DFT results

[r²SCAN] NV4 [Pm-3m]: electronic DOS in a window of about ±0.4 eV centered on the Fermi energy = 1.086 states/eV per atom, C11 = 245.2 GPa, C12 = 240.2 GPa, C44 = -44.34 GPa
[r2SCAN+rVV10] PSb [P-1], neutral antisite Sb on the P sublattice, supercell size: 36 atoms (remark: doubtful: the cells may differ in a second way, such as a distortion that only some of them made, so their differences needn't come from the stated change): electronic DOS in a window of about ±0.4 eV centered on the Fermi energy = 0.157 states/eV per atom
[LDA (VWN)] Ga2PdSc3 [P4/mmm]: electronic DOS in a window of about ±0.4 eV centered on the Fermi energy = 0.620 states/eV per atom
[PBEsol] LaFeO3 [Imma]: electronic DOS in a window of about ±0.4 eV centered on the Fermi energy = 0.559 states/eV per atom, spin polarisation of the electronic states near the Fermi level = -62.85 %, largest local spin magnetic moment μ_spin = 2.431 μB [measured: LaFeO3 (Pnma): ordered moment = 4 μB (for Fe, 290 K, neutron powder diffraction)]
[PBEsol] AgInSe2 [R-3m], Pb substitutional on Ag, 1 of 7 replaced: electronic DOS in a window of about ±0.4 eV centered on the Fermi energy = 0.192 states/eV per atom
[HSE06] Fe2MnNi5Pd4 [P4/mmm]: electronic DOS in a window of about ±0.4 eV centered on the Fermi energy = 0.300 states/eV per atom, spin polarisation of the electronic states near the Fermi level = -14.32 %, largest local spin magnetic moment μ_spin = 4.045 μB
[PBEsol] Heusler Fe2GaV, Ge substitutional on Ga, 1 of 8 replaced: electronic DOS in a window of about ±0.4 eV centered on the Fermi energy = 0.828 states/eV per atom
[HSE06] Al3NiRhRu [P4mm], Ga substitutional on Al (next to 6 Al, 4 Ni and 4 Ru), 1 of 12 replaced: electronic DOS in a window of about ±0.4 eV centered on the Fermi energy = 0.188 states/eV per atom
[BEEF-vdW] FeSiTi [P-62m], neutral Fe vacancy, supercell size: 27 atoms (remark: doubtful): electronic DOS in a window of about ±0.4 eV centered on the Fermi energy = 0.652 states/eV per atom, spin polarisation of the electronic states near the Fermi level = 14.66 %, total spin moment ms of the cell = 4.927 μB, largest local spin magnetic moment μ_spin = 1.383 μB
[LDA] Ga4PtRh [P4/mmm], Zn substitutional on Ga, 1 of 16 replaced: electronic DOS in a window of about ±0.4 eV centered on the Fermi energy = 0.438 states/eV per atom
[vdW-DF-cx] NiAl2B2 [P4/mbm]: electronic DOS in a window of about ±0.4 eV centered on the Fermi energy = 0.293 states/eV per atom
[HSE06] RuRhCoAl3 [P4mm], Ge substituting for Al (next to 4 Rh and 4 Ru), 1 in 12: electronic DOS in a window of about ±0.4 eV centered on the Fermi energy = 0.167 states/eV per atom